MS2 gives AlBN2 (R3m) (+3% biaxial strain in the (0001) plane) a volume per atom of 8.5 Å³/atom.

GGA-PBEsol gives TiCu2Al (Fm-3m) a volume per atom of 13.2 Å³/atom. As measured, TiCu2Al (Fm-3m) has a volume of 13.66 Å³/atom (diffraction).

PET-OMat-S (machine-learned potential) gives layered α-lithium aluminate a volume per atom of 8.3 Å³/atom. Measurements on LiAlO2 (P41212) find a volume of 10.43 Å³/atom (345 K, diffraction).

RPBE predicts that zinc-blende ZnTe (biaxially strained by -0.5% in the (111) plane) has a volume per atom of 30.6 Å³/atom. Measurements on unstrained ZnTe (F-43m) find a volume of 28.08 Å³/atom (diffraction).

r²SCAN gives ordered Si₀.₅Ge₀.₅ (No. 166) a volume per atom of 21.4 Å³/atom.

GGA-PBEsol gives ordered Sn₀.₅Ge₀.₅O₂ (No. 119) (biaxially strained by -1.5% in the (100) plane) a volume per atom of 11.9 Å³/atom.

GGA-PBEsol gives 2H-silver indium oxide a volume per atom of 14.7 Å³/atom. As measured, AgInO2 (R-3m) has a volume of 14.63 Å³/atom (diffraction).

r²SCAN gives LaNi₂Si₂ (No. 139) a volume per atom of 16.2 Å³/atom.

r²SCAN gives fluorite-type lead fluoride a volume per atom of 17.3 Å³/atom. In the lab, it shows a volume of 17.46 Å³/atom (diffraction).

MACE-MPA-0 (machine-learned potential) gives Al₃Cu (No. 139) a volume per atom of 15.1 Å³/atom.

GGA-PBE predicts that CsCl-type MgRh (Pm-3m) has a volume per atom of 15.3 Å³/atom. In the lab, it shows a volume of 14.88 Å³/atom (diffraction).

GGA-PBEsol predicts that rock-salt TiC (Fm-3m) (at 6 GPa) has a volume per atom of 9.7 Å³/atom. Measurements on TiC (Fm-3m) at ambient pressure find a volume of 10.13 Å³/atom (diffraction).